Computed values

| Compound | Space group | Case | Theory | Result | lab value |
|---|---|---|---|---|---|
| CoY₃O₆ | R-3, no. 148 | - | r²SCAN | heat of formation -3.18 eV per atom | - |
| chromous orthosilicate | Fddd, no. 70 | - | HSE06 | volume per atom 11.1 Å3/atom | volume = 10.89 Å³/atom (diffraction) |
| AlTi₂B₂ | Cmmm, no. 65 | - | r²SCAN | net spin moment 0.00 μ_B/atom | - |
| Zn₂Si₂As₃P(11-1) | C2, no. 5 | - | HSE06, as a correction to r2SCAN+rVV10 | IP (HSE06) 5.49 eV; depth of the HSE06 conduction band edge below the vacuum level at the most stable surface 3.77 eV | - |
| magnesium selenate | Cmcm, no. 63 | - | HSE06 | calculated bandgap 5.48 eV | - |
| Y₄N₃(01-15) | R-3m, no. 166 | - | r2SCAN+D4 | work function 2.68 eV | - |
| Hf4N3 | C2/m | (001) surface, slab: large | r²SCAN | hydrogen adsorption energy calculated with the r²SCAN functional -1.298 eV | - |
| Ta₂Ti₃C₄ | C2/m, no. 12 | - | r²SCAN | density 8.84 g/cm³; ΔE vs. competing phases 35 meV atom⁻¹; cohesive energy 7.60 eV per atom; total density of states (TDOS) at EF 0.28 per eV per atom | - |
| GeSiS3 | P21/c | - | HSE06 | calculated bandgap 3.09 eV | - |
| AgCoHf₄ | P4/mmm, no. 123 | - | r²SCAN | density 12.74 g/cm³; ΔE vs. competing phases 22 meV atom⁻¹; cohesive energy 5.68 eV per atom; total density of states (TDOS) at EF 0.54 per eV per atom | - |
| Al₂Mn₂As | C2/m, no. 12 | - | r²SCAN | heat of formation -0.13 eV per atom | - |
| TlIn₁₁P₁₂F₇₂ | P-3m1, no. 164 | - | r²SCAN | net spin moment 0.00 μ_B/atom | - |